* InVO4 (I41/a): DFT (PBEsol) volume per atom 11 Å^3/atom; vs lab value: InVO4 (Cmcm): volume = 13.53 Å³/atom (diffraction)